First-principles data

Q: What does PBEsol give for the (100) face of Co$_{2}$NiSi$_{6}$ [Immm, no. 71] (3.8 Å thick)?
A: The electron work function is 4.79 eV.

Q: What does r2SCAN give for a neutral O vacancy (next to 1 Ge and 2 Sn) in Sn3GeO8 [R-3] (24-atom cell)?
A: The calculated maximum bandgap in the neighbourhood of the Fermi energy is 1.508 eV and the calculated E$_{LUMO}$ − E$_{HOMO}$ is 1.508 eV.

Task: estimate the r2SCAN result for Sb at the Sn position (site 2 of 2) in SnC [P6$_{3}$mc, no. 186] (site fraction 1/16) (remark: doubtful: it includes the strain energy of another functional's geometry).
Answer: substitutional energy 1.71 eV

Task: estimate the PBE result for a 2D slab of ZrSSe.
Answer: calculated band gap E$_{g}$ 0.73 eV

Task: estimate the LDA result for the (11$\bar{2}$0) face of InGaPAs [R3m, no. 160] (8.3 Å thick).
Answer: VBM depth below vacuum 5.26 eV

Task: estimate the PBEsol result for the (10$\bar{1}$0) face of MgS [P6$_{3}$mc, no. 186] (6.9 Å thick).
Answer: calculated minimum vertical band gap 3.067 eV

Q: What does r²SCAN+rVV10 give for the (0001) surface of W4Cr [R-3m] (13.5 Å film)?
A: The electron work function is 4.31 eV.

Q: What does PBE give for δ-HfN (remark: doubtful: it includes the strain energy of another functional's geometry)?
A: The ΔH$_{f}$ is -1.66 eV/atom.
When HfN (Fm-3m) is measured, the formation enthalpy is -371 kJ/mol.

Task: estimate the PBE result for HfVO$_{4}$ [Cmmm, no. 65].
Answer: D(E) averaged from about 0.2 eV below to about 0.2 eV above E$_{F}$ 0.439 states/eV per atom, spin polarisation near the Fermi level 100 % and largest atomic spin magnetic moment 1.141 μ_B

Q: What does PBE+D3(BJ) give for a neutral Ga vacancy (site 1 of 2) in gamma-GaSe [R3m, no. 160] (28-atom simulation cell, +2% equibiaxial strain parallel to (0001))?
A: The calculated E$_{LUMO}$ − E$_{HOMO}$ is 0.000 eV.

Q: What does MACE-MPA-0 (machine-learned potential) give for Ti$_{3}$Mo$_{3}$Co$_{7}$ [R3m, no. 160]?
A: The arithmetic mean of the Voigt and Reuss shear moduli is 61.60 GPa, the Hill-averaged Young's modulus is 165.7 GPa, the elastic constant C$_{11}$ is 279.9 GPa, the elastic constant C$_{12}$ is 150.5 GPa, the elastic constant C$_{13}$ is 123.9 GPa and the elastic constant C$_{33}$ is 255.8 GPa.

Q: What does PBE+D3(BJ) give for a 2D slab of PtS$_{2}$ [P$\bar{3}$m1, no. 164] (1 monolayer) (remark: doubtful)?
A: The harmonic mean of the directional hole effective masses is 1.825 m_0.

Q: What does LDA give for ordered InAs$_{0.25}$Sb$_{0.75}$ [Amm2, no. 38]?
A: The highest zone-center phonon frequency of the computed cell is 201.7 cm⁻¹.

Task: estimate the vdW-DF-cx result for the (110) face of RuNiAl$_{2}$ [P4/mmm, no. 123] (4.2 Å thick).
Answer: D(E) averaged from about 0.2 eV below to about 0.2 eV above E$_{F}$ 0.840 states/eV per atom

Task: estimate the PBE result for CaPd$_{2}$Ge$_{2}$ [I4/mmm, no. 139] (-1.5% biaxial strain in the (001) plane, indexed on the ordered cell).
Answer: lattice parameter along the a axis 4.289 Å and unit-cell parameter c 10.35 Å
Experimentally, unstrained CaPd2Ge2 (ThCr2Si2-type tetragonal, I4/mmm) has a = 4.322, c = 9.967 Å (300 K, powder XRD).

Task: estimate the PBEsol result for the (010) face of Si$_{3}$Ge$_{2}$Sn [Imm2, no. 44] (H-terminated 4.0 Å slab).
Answer: calculated band gap E$_{g}$ 1.45 eV

Q: What does r²SCAN+rVV10 give for a 2D slab of BiSbSeTe$_{2}$ [P2$_{1}$/m, no. 11] (1 monolayer)?
A: The calculated band gap E$_{g}$ is 0.93 eV.

Task: estimate the HSE06@PBE result for a 2D slab of ordered SnS$_{1.5}$Se$_{0.5}$ [Cm, no. 8] (2-layer-thick film).
Answer: calculated minimum vertical band gap 1.748 eV

Q: What does PBE0 give for Cu$_{2}$CdSiSe$_{4}$ [I$\bar{4}$, no. 82]?
A: The calculated maximum bandgap in the neighbourhood of the Fermi energy is 2.270 eV and the calculated E$_{LUMO}$ − E$_{HOMO}$ is 2.270 eV.

Task: estimate the r2SCAN result for a neutral Sc vacancy in MgScGaO4 [R3m] (28-atom cell).
Answer: cell spin magnetic moment 3.001 μ_B and largest atomic spin magnetic moment 0.580 μ_B

Q: What does HSEsol give for Cd$_{3}$Hg$_{3}$S$_{3}$Te$_{2}$Se [P31m, no. 157] (remark: doubtful: it includes the strain energy of another functional's geometry)?
A: The excess enthalpy over a mechanical mixture of P3m1 CdHgSTe and P3m1 CdHgSSe is 0.495 meV atom⁻¹.

Q: What does HSE06@PBE give for the (11$\bar{2}$0) face of CuPt-ordered Ga$_{0.5}$Al$_{0.5}$As [R3m, no. 160] (8.1 Å thick)?
A: The calculated band gap E$_{g}$ is 1.74 eV.

Q: What does r2SCAN give for the (111) face of L12 HfIr$_{3}$ (6.8 Å thick)?
A: The electron work function is 4.92 eV.

Task: estimate the HSE06 result for a neutral Ga-on-In antisite (next to 4 As) in In2GaPAs2 [P3m1] (24-atom cell).
Answer: calculated maximum bandgap in the neighbourhood of the Fermi energy 0.282 eV and calculated E$_{LUMO}$ − E$_{HOMO}$ 0.282 eV

Task: estimate the PBEsol result for As substituting for Ge (site 3 of 5) in SiGe [R3m] (1 in 20).
Answer: lattice parameter along the a axis 3.937 Å, unit-cell parameter c 47.83 Å, mean distance between the dopant and its 4 nearest neighbours 2.437 Å and volumetric strain based on volume per atom -0.216 %

Q: What does r2SCAN give for the (11-20) surface of BAlAsSb [R3m] (7.7 Å film)?
A: The EA is 4.38 eV.

Q: What does PBEsol give for ordered PtGe$_{0.5}$Si$_{0.5}$ [Pmn2$_{1}$, no. 31]?
A: The ΔH$_{f}$ is -0.62 eV/atom.

Q: What does HSE06@PBE give for a 2D slab of CdI2-type PtO$_{2}$ (1 monolayer)?
A: The calculated minimum vertical band gap is 3.703 eV.

Q: What does WC give for a 2D slab of TaMoTe$_{2}$Se$_{2}$ (remark: doubtful)?
A: The electron work function is 5.10 eV.

Task: estimate the r2SCAN result for Li4Cd2SnGeS8 [Pm] (remark: doubtful: it includes the strain energy of another functional's geometry).
Answer: excess enthalpy over a mechanical mixture of Pmn21 Li$_{2}$CdSnS$_{4}$ and Pmn21 Li$_{2}$CdGeS$_{4}$ 2.190 meV atom⁻¹

Task: estimate the PBEsol result for a neutral Si vacancy (site 2 of 2) in Si$_{2}$SnGeO$_{8}$ [Cmm2, no. 35] (24-atom simulation cell, with respect to the elemental phases).
Answer: ΔE$_{f}$ 13.91 eV

Q: What does PBEsol give for the (110) face of chalcopyrite ZnSnAs$_{2}$ (4.1 Å thick)?
A: The surface formation energy is 0.55 J/m2.